r2SCAN meta-GGA predicts that ScRh2Pt2In3 (Cm, monoclinic) has a volume of 16.9 Å³/atom.

MEAM (force field) predicts that Fe3Pt (P6_3/mmc, hexagonal) has a volume of 12.6 Å³/atom. Measurements on Fe3Pt (Pm-3m) find a volume of 12.97 Å³/atom (diffraction).

PET-OMat-S (machine-learned potential) predicts that ordered Hf0.5Ti0.5Ge2 (C2/m, monoclinic) has a volume of 17.3 Å³/atom.

r2SCAN+D3(BJ) predicts that PuBr3-type neodymium bromide has a volume of 30.0 Å³/atom.

SevenNet-0 (machine-learned potential) gives Pd3PtGe2 (C2/c, monoclinic) a volume of 16.0 Å³/atom.

r2SCAN meta-GGA gives NaTlS2 (C2/m, monoclinic) a volume of 22.2 Å³/atom.

HSE06 hybrid DFT gives Mn3CrAl4B4 (Cm, monoclinic) a volume of 10.9 Å³/atom.

r2SCAN meta-GGA gives RhPt2Cu5 (I4/mmm, tetragonal) a volume of 12.8 Å³/atom.

r2SCAN meta-GGA gives Sc2Co3Cu2Au2 (Fmm2) a volume of 14.6 Å³/atom.

r2SCAN meta-GGA predicts that LaTaO4 (P2/c) has a volume of 13.8 Å³/atom. As measured, LaTaO4 (Cmc21) has a volume of 13.61 Å³/atom (diffraction).

DFT (PBEsol) predicts that Co2Ni2Cu3 (C2/m) has a volume of 10.8 Å³/atom.

DFT (PBEsol) predicts that SrCdSbBr (C2/m, monoclinic) has a volume of 31.5 Å³/atom.

r2SCAN+D3(BJ) gives SbS2 (C2/m) a volume of 23.8 Å³/atom.

HSE06 hybrid DFT gives Mg2CuInS4 (I-42m, tetragonal) a volume of 22.1 Å³/atom.

MACE-MPA-0 (machine-learned potential) gives Ba9Ga4 (I4/m, tetragonal) a volume of 42.6 Å³/atom.

r2SCAN meta-GGA predicts that Mg2BiSbN4 (Pmn21) has a volume of 15.1 Å³/atom.

DFT (PBEsol) gives VCr3Fe5 (Imm2, orthorhombic) a volume of 11.1 Å³/atom.

SevenNet-0 (machine-learned potential) gives Au5In2 (C2/c, monoclinic) a volume of 20.2 Å³/atom.

DFT (PBEsol) gives La4As2TeS (Imma, orthorhombic) a volume of 28.6 Å³/atom.

PET-OMat-S (machine-learned potential) predicts that MgAg4Al2 (R-3m, rhombohedral) has a volume of 18.3 Å³/atom.

r2SCAN meta-GGA gives Y3ScIn4 (P4/mmm, tetragonal) a volume of 25.4 Å³/atom.

MS-PBEl gives ordered In0.5Al0.5Ag3 (P4/mmm, tetragonal) a volume of 17.4 Å³/atom.

r2SCAN meta-GGA predicts that Pt2NiSi4 (R-3m) has a volume of 14.9 Å³/atom.

r2SCAN meta-GGA gives NiAs-type zirconium monotelluride (P6_3/mmc, hexagonal) a volume of 24.1 Å³/atom. Measurements on it find a volume of 22.75 Å³/atom (diffraction).